First-principles data

MACE-MPA-0 (machine-learned potential) gives Mn2Fe2Co10NiPd in I4/mmm (-1% biaxial strain in the (001) plane) an average volume per atom of 12 Å³ per atom.
PET-MAD-S 1.6 (machine-learned potential) predicts that AuCuSn2 in P-3m1 (-1.6% biaxial strain in the (10-10) plane) has an average volume per atom of 20 Å³ per atom.
PBE+D3(BJ) gives Ga<sub>8</sub>Se<sub>5</sub>S<sub>3</sub> in #8 ((100)-plane biaxial strain: -1.2%) an average volume per atom of 23 Å³ per atom.
SevenNet-0 (machine-learned potential) gives In<sub>6</sub>PAs<sub>3</sub>Sb<sub>2</sub> in #156 ((0001)-plane biaxial strain: -2.4%) an average volume per atom of 25 Å³ per atom.
PBEsol gives CdIn<sub>4</sub>As<sub>4</sub>S in #160 ((10-10)-plane biaxial strain: +0.5%) an average volume per atom of 28 Å³ per atom.
SevenNet-l3i5 (machine-learned potential) predicts that Pd<sub>2</sub>GeSi in #11 ((010)-plane biaxial strain: +0.75%) has an average volume per atom of 16 Å³ per atom.
GFN1-xTB (tight binding) gives SiGe in P3m1 an average volume per atom of 23 Å³ per atom.
PET-OMAD-S (machine-learned potential) gives CdZn<sub>3</sub>S<sub>4</sub> in #156 an average volume per atom of 21 Å³ per atom.
MACE-MPA-0 (machine-learned potential) predicts that Pb2ZrNbO6 in P4/mmm has an average volume per atom of 14 Å³ per atom.
PBEsol gives Zn<sub>4</sub>ZrP<sub>2</sub>As<sub>2</sub> in #123 ((001)-plane biaxial strain: +2%) an average volume per atom of 20 Å³ per atom.
PBEsol predicts that PtPd<sub>2</sub>NiSi<sub>4</sub> in #6 ((010)-plane biaxial strain: +2%) has an average volume per atom of 14 Å³ per atom.
r2SCAN predicts that Hf<sub>2</sub>TiVO<sub>8</sub> in #8 (-1.5% [001] uniaxial strain) has an average volume per atom of 13 Å³ per atom.
PBEsol gives Ti2SiSn in Pmmm an average volume per atom of 17 Å³ per atom.
r2SCAN gives rock-salt LiBr in Fm-3m an average volume per atom of 20 Å³ per atom. In experiments on LiBr (Fm-3m), the volume is 20.81 Å³/atom (diffraction).
LDA gives SnMoS<sub>4</sub> in #187 ((0001)-plane biaxial strain: -2%) an average volume per atom of 18 Å³ per atom.
r2SCAN gives YAlN<sub>2</sub> in #123 an average volume per atom of 12 Å³ per atom.